As measured, unstrained Ti (P63/mmc) has a band gap of 0 eV (a metal, no gap). Calculations on hcp Ti (under biaxial strain of +0.5% in the (11-20) plane) with r2SCAN yield a theoretical VBM–CBM gap of 0.00 eV. With rev-vdW-DF2, we obtain for Sn2GeTe6 in #164 an average DOS within approximately ±0.2 eV of the Fermi level of 0.603 states/eV per atom. Calculations on 9R perovskite BaSiO3 (under biaxial strain of +1.5% in the (0001) plane) with r2SCAN yield a hole effective mass mh* harmonically averaged over directions of 1.846 m_0 and an average in-plane stress (σxx + σyy)/2 (tensile > 0) of 5.115 GPa. With BEEF-vdW, we obtain for WMn3Te8 in #166 an average DOS within approximately ±0.4 eV of the Fermi level of 0.595 states/eV per atom, a spin polarisation of the electronic states near the Fermi level of 3.62 % and a max. atomic spin moment ms of 3.173 Bohr magnetons. As measured, MnB (Pnma) has a = 5.539, b = 2.962, c = 4.127 Å (single crystal, 295 K, single-crystal X-ray diffraction, on the paper's own axes) and a density of 6.2 g/cm³ (288 K). With PBEsol, we obtain for FeB-type MnB in Pnma (spins up-down-up-down) an a-axis lattice constant of 5.358 angstrom, a unit-cell parameter b of 2.966 angstrom, a unit-cell edge length c of 3.998 angstrom, a theoretical density of 6.873 g cm⁻³ and an average distance from each atom to its closest neighbor of 1.960 angstrom. With PET-OMat-S (machine-learned potential), we obtain for CaPuO4 in #166 (remark: without LO-TO splitting) a maximum zone-center phonon frequency (no LO-TO splitting) of 645 cm⁻¹. Calculations on 1T-VTe2 (uniaxially strained by -0.5% along [0001]) with PBEsol+DMFT yield a largest long-lived d-shell local moment in the paramagnetic state of 0.939 Bohr magnetons, a largest instantaneous d-shell magnetic moment of 2.120 Bohr magnetons and a quasiparticle mass enhancement of 1.914. With PBEsol, we obtain for Cs2NiRhS4 in #13 ([010] axis strained by -3%, remaining dimensions unchanged) an average DOS within approximately ±0.4 eV of the Fermi level of 0.418 states/eV per atom, a spin polarisation of the electronic states near the Fermi level of 41.96 %, a max. atomic spin moment ms of 0.575 Bohr magnetons, an energy difference ΔE with respect to the unstrained lattice of 7.717 meV per atom and a uniaxial stress σ (positive in tension) of -3.933 GPa.